Q: What does GGA-PBEsol give for Si6C5Ge in P3m1 (at 4.5 GPa)?
A: The mean atomic volume is 11.5 Å3/atom.

Task: estimate the GGA-PBEsol result for SnSi3CGe3 in Cm (+3% biaxial strain in the (001) plane).
Answer: mean atomic volume 20.5 Å3/atom

Q: What does MACE-MPA-0 (machine-learned potential) give for Cr3FeO6 in R3 (-3% biaxial strain in the (0001) plane)?
A: The mean atomic volume is 10.0 Å3/atom.

Q: What does PET-OMAD-S (machine-learned potential) give for LaPdRuSn₂ in I4̄m2, #119 ([001] axis strained uniaxially by -0.8%)?
A: The mean atomic volume is 21.8 Å3/atom.

Task: estimate the GGA-PBEsol result for Ti₂NF₂Cl in Pmmm, #47 ([010] axis strained uniaxially by -1%).
Answer: mean atomic volume 13.1 Å3/atom

Task: estimate the MACE-MPA-0 (machine-learned potential) result for WMo7 in P2/m (+0.8% biaxial strain in the (100) plane).
Answer: mean atomic volume 15.8 Å3/atom

Q: What does SevenNet-l3i5+D3(BJ) (machine-learned potential) give for In₅P₄As in R3m, #160?
A: The mean atomic volume is 26.2 Å3/atom.

Q: What does AM05 give for Nb?
A: The mean atomic volume is 17.6 Å3/atom.
In the lab, Nb (Im-3m) shows a volume of 18.56 Å³/atom (diffraction).

Task: estimate the rigid-ion Morse (force field) result for MgZnO₂ in Cm, #8.
Answer: mean atomic volume 11.9 Å3/atom

Q: What does GFN1-xTB (tight binding) give for Ga2Al3As5 in I-4m2 (-1.6% biaxial strain in the (001) plane)?
A: The mean atomic volume is 22.3 Å3/atom.

Q: What does GGA-PBEsol give for PbGe₃ in P6̄m2, #187?
A: The mean atomic volume is 27.0 Å3/atom.

Task: estimate the GGA-PBEsol result for LuScSi₂O₇ in C2, #5 ((001) in-plane biaxial strain of +1.5%).
Answer: mean atomic volume 12.0 Å3/atom

Task: estimate the GGA-PBE result for BaSrTi₂O₆ in P4mm, #99.
Answer: mean atomic volume 12.9 Å3/atom

Task: estimate the PET-OMat-S (machine-learned potential) result for Ta₃NbC₄ in Cmmm, #65.
Answer: mean atomic volume 11.3 Å3/atom

Task: estimate the rigid-ion Morse (force field) result for MgZn₂O₃ in Imm2, #44 ([010] axis strained uniaxially by +1%).
Answer: mean atomic volume 11.8 Å3/atom

Q: What does DFT-LDA give for YScAl₂N₄ in C2/m, #12?
A: The mean atomic volume is 10.4 Å3/atom.

Q: What does GGA-PBEsol give for PbSi₇C₅Ge₃ in Pm, #6?
A: The mean atomic volume is 14.4 Å3/atom.

Q: What does rev-vdW-DF2 give for TaWMo₂S₈ in P3m1, #156?
A: The mean atomic volume is 18.2 Å3/atom.

Q: What does MACE-MPA-0 (machine-learned potential) give for Co₂ZrPt₂ in I4/mmm, #139?
A: The mean atomic volume is 16.1 Å3/atom.

Task: estimate the PBE+D3(BJ) result for BiSbS₂I₂ in Pmn2₁, #31.
Answer: mean atomic volume 29.4 Å3/atom

Q: What does Stillinger-Weber (force field) give for CdHgSSe in P3m1, #156 ([112̄0] axis strained uniaxially by -1.5%)?
A: The mean atomic volume is 26.2 Å3/atom.

Q: What does PBE+D3(BJ) give for LiTi₃S₆ in P3̄m1, #164?
A: The mean atomic volume is 16.8 Å3/atom.

Q: What does r²SCAN give for Ga3BP3Sb in Pmm2?
A: The mean atomic volume is 19.8 Å3/atom.

Task: estimate the Stillinger-Weber (force field) result for Hg₂SeTe in R3m, #160.
Answer: mean atomic volume 30.8 Å3/atom